{"compound": "Rb₂CuCl₂Br₂", "space_group": "Cmce", "lab value": "a = 16.256, b = 7.254, c = 7.261 Å (295 K, neutron powder diffraction, on the paper's own axes)", "method": "r2SCAN", "a-axis length [Å]": 16.41, "b [Å]": 7.223, "c lattice constant [Å]": 7.221, "density [g/cc]": 3.611, "avg. NN distance r_NN [Å]": 2.656, "closest atom–atom distance [Å]": 2.258}
{"compound": "Zr₃RuFe₂ (1 0 1)", "space_group": "P4/mmm", "system": "9.0 Å thick film", "method": "PBEsol", "work function Φ [eV]": 3.7}
{"compound": "Na₆CdGe₂ (0 1 0)", "space_group": "C2/m", "system": "7.8 Å thick film", "method": "r2SCAN+SOC", "specific surface energy [J/m^2]": 0.5}
{"compound": "Mn₂GeBr₆", "space_group": "C2/m", "system": "point defect Cu(Mn), site fraction 1/8", "method": "revM06", "remark": "doubtful: the run may have ended in a false, metastable or unconverged electronic or spin state", "calculated largest energy gap near the Fermi level [eV]": 3.021, "calculated energy separation between the highest filled and lowest empty states [eV]": 3.021, "total spin moment per cell [μ_B]": 34}
{"compound": "Cd4Se3Te", "space_group": "R3m", "method": "HSE06", "calculated bandgap [eV]": 0.9}
{"compound": "Cu3Au-type Mn₃Sb (1 1 1)", "system": "8.7 Å thick film", "method": "rev-vdW-DF2", "remark": "doubtful: it includes the strain energy of another functional's geometry", "specific surface energy [J/m^2]": 1.1}
{"compound": "Ti₅In₁₁", "space_group": "P4mm", "system": "point defect Zn(In) (site 6 of 7), site fraction 1/22", "method": "LDA", "DOS within ~0.4 eV of E_F [states/eV per atom]": 0.600}
{"compound": "CaCd₂SbBr₃", "space_group": "P4/mmm", "method": "PBEsol", "remark": "doubtful: the cell and its end members may not have kept one structure", "formation energy referenced to the Pm3̄m phases of Ca₃SbBr₃ and Cd₃SbBr₃ [meV per atom]": -7.757}
{"compound": "Sr₃Si₅", "space_group": "P31m", "system": "point defect As(Si) (8-fold site), site fraction 1/15", "method": "PBEsol", "DOS within ~0.4 eV of E_F [states/eV per atom]": 0.343}
{"compound": "KCdBiCl6", "space_group": "P312", "system": "(11-20) surface, 10.4 Å film", "method": "HSE12s", "calculated bandgap [eV]": 4.4}
{"compound": "YPdZn", "space_group": "P31m", "system": "point defect Au(Zn), site fraction 1/9", "method": "r2SCAN+SOC", "DOS within ~0.4 eV of E_F [states/eV per atom]": 0.614}
{"compound": "Co₆Cu", "space_group": "C2/m", "method": "PBEsol", "DOS within ~0.2 eV of E_F [states/eV per atom]": 1.037, "spin polarisation in the vicinity of the Fermi level [%]": -69.94, "G_VRH [GPa]": 104.2, "isotropic Young's modulus in the Voigt–Reuss–Hill (VRH) scheme [GPa]": 271.4, "largest local magnetic moment (spin contribution) [μ_B]": 1.654, "ν_H": 0.302}